Calculated properties

alpha-SnO [P4/nmm] by PBE+D3(BJ) → average volume per atom 17 A^3/atom; vs expt.: volume = 18.13 Å³/atom (296 K, diffraction)
Ca3SiS [P3m1] by revPBE → average volume per atom 31 A^3/atom